According to LDA (VWN), NbCoAl2 (space group I-4m2) has a D(E) averaged from about 0.2 eV below to about 0.2 eV above E_F of 0.762 states/eV per atom and a mean Fermi speed of 2.638 10⁵ m/s.
At the DFT (r2SCAN) level, Ir1 La1 Si3 (space group #107) (remark: without LO-TO splitting) shows a highest phonon wavenumber at q = 0 (without LO–TO splitting) of 379 cm-1.
At the DFT (LDA) level, Au2 Br2 Cl1 Cu1 (space group #156) shows a lowest zone-center optical phonon frequency (negative if imaginary) of -61.40 cm-1.
According to DFT (r2SCAN), rubidium bromide (space group #221) ([001], [110] shear strain component = +2.25%) has an elastic strain energy of 0.427 meV/atom and a stress in shear of 0.173 GPa.
At the PBE+U level, F1 Mn1 O3 V1 (space group #63) shows a magnetization M of 0.8 μB per atom.
At the PET-OMat-S (machine-learned potential) level, Re7 W1 (space group #47) shows an atomic volume of 15 Å³ per atom.
At the vdW-DF level, Mg2 Se3 Te1 Zn2 (space group #6) shows an atomic volume of 28 Å³ per atom.
According to mBJ, HgZnPI (space group Pmm2) (-2% biaxial strain in the (001) plane) has an electron effective mass m* of 0.24 m₀.
At the LAK level, cubic lanthanum ferrite (under 4 GPa pressure) (remark: doubtful) shows an atomic volume of 12 Å³ per atom. In the lab, LaFeO3 (Pnma) at ambient pressure shows a volume of 12.11 Å³/atom (diffraction).
At the revPBE level, As4 C1 Cr4 Mo1 (space group #156) shows a D(E) averaged from about 0.2 eV below to about 0.2 eV above E_F of 0.677 states/eV per atom.
According to DFT (PBE), PtCu3 (space group Pm-3m) has an atomic volume of 13 Å³ per atom.
At the PET-MAD-S 1.6 (machine-learned potential) level, B1 K1 Li2 N2 (space group #139) (biaxially strained by +0.5% in the (110) plane) shows an atomic volume of 12 Å³ per atom.
At the DFT (PBEsol) level, MoFe2B4 (space group Immm) (+0.75% uniaxial strain along [001]) shows an atomic volume of 8 Å³ per atom. When unstrained MoFe2B4 (Immm) is measured, the volume is 8.47 Å³/atom (diffraction).
At the DFT (PBEsol) level, zinc-blende BeSe (space group F-43m) shows a lattice parameter a of 5.135 Å, a D_calc of 4.317 g cm⁻³, a mean nearest-neighbor separation of 2.223 Å, a smallest first-neighbour distance of beryllium of 2.223 Å and a distance from Be to its farthest first-shell neighbor of 2.223 Å. Measurements on it find a = 5.139 Å (sphalerite, 298 K) and a density of 4.315 g/cm³ (sphalerite).
At the PBE+D3(BJ) level, Ga2SeS (space group P21/m) shows an average nearest-neighbor distance at the 4-coordinate Ga site of 2.441 Å.
According to DFT (PBE), Hf1 O5 W1 (space group #31) (remark: doubtful) has a directional harmonic mean hole mass ⟨1/m_h*⟩⁻¹ of 4.103 m₀.
At the rev-vdW-DF2 level, Sb1 Sc1 Se1 Te2 (space group #8) shows an atomic volume of 30 Å³ per atom.
At the DFT (PBEsol) level, CuPt-ordered In2AsSb (space group #160) shows a formation enthalpy of -0.1 eV atom⁻¹.
At the DFT (PBEsol) level, titanium orthosilicate (space group #216) shows an atomic volume of 20 Å³ per atom.
According to DFT (PBEsol), Al1 B3 N2 P2 (space group #160) (under 9 GPa pressure) has an electron effective mass m* of 0.39 m₀.
According to DFT (PBE), As1 Cu2 Mn2 Sb1 (space group #99) (remark: not the ground state) has a magnetization M of 1.2 μB per atom.
At the DFT (PBE) level, TiTaO4 (space group Pmn21) (+2% biaxial strain in the (100) plane, other dimensions held) shows a magnetization M of 0.1 μB per atom.
At the PET-MAD-S 1.6+D3(BJ) (machine-learned potential) level, Al1 N3 Sc1 Y1 (space group #156) shows an isotropic shear modulus μ (Hill approximation) of 129.2 GPa, a VRH Young's modulus of 316.9 GPa, a stiffness matrix element C11 of 366.7 GPa, a stiffness matrix element C12 of 124.5 GPa, a stiffness matrix element C13 of 81.23 GPa and a stiffness matrix element C33 of 428.7 GPa.
According to MACE-MPA-0 (machine-learned potential), Ni7 Pt1 Si8 (space group #8) (+3% axial strain in the [010] direction) has an atomic volume of 13 Å³ per atom.